SCAN gives rocksalt NaBr a formation energy of -1.79 eV/atom. Measurements on it find a formation enthalpy of -361 kJ/mol (cubic, 298 K).
rVV10 gives Ru2Ge3 [P-4c2] a formation energy of -0.25 eV/atom.
PBE+D3 predicts that spinel Si₃N₄ has a formation energy of -1.10 eV/atom. As measured, it has a formation enthalpy of -776 kJ/mol (powder, oxide melt drop solution calorimetry).
HSE06+D3 gives Bi₆Cu₃S₁₀I [Pnma] a formation energy of -0.39 eV/atom.
r²SCAN gives orthorhombic perovskite SmFeO₃ a formation energy of -2.78 eV/atom. In experiments on it, the formation enthalpy is -1355 kJ/mol (298.15 K, solid-state electrochemical cells and DSC).
r2SCAN0 gives 3R-ZrCl2 [R3m] a formation energy of -2.01 eV/atom. Measurements on ZrCl2 (phase not stated) find a formation enthalpy of -502 kJ/mol (298.15 K).
LDA predicts that Rb₅Li₆B₁₁O₂₂ [C2] has a formation energy of -2.61 eV/atom.
SCAN predicts that layered perovskite Sr2RuO4 [I4/mmm] has a formation energy of -2.38 eV/atom.
r2SCAN+D4 predicts that Gd(NO₃)(OH)₂ [P2₁] has a formation energy of -1.64 eV/atom.
RPBE predicts that K₂ZnSn₂Se₆ [P4/ncc] (remark: it relaxed far from the starting structure) has a formation energy of -0.72 eV/atom.
BLYP gives LiFePO₄ [Pnma] a formation energy of -2.00 eV/atom. When it is measured, the formation enthalpy is -1616 kJ/mol (triphylite, 298 K).
optB88-vdW predicts that rocksalt CrN [Fm3̄m] has a formation energy of -0.68 eV/atom. In experiments on it, the formation enthalpy is -125 kJ/mol, or -0.648 eV/atom (face centred cubic).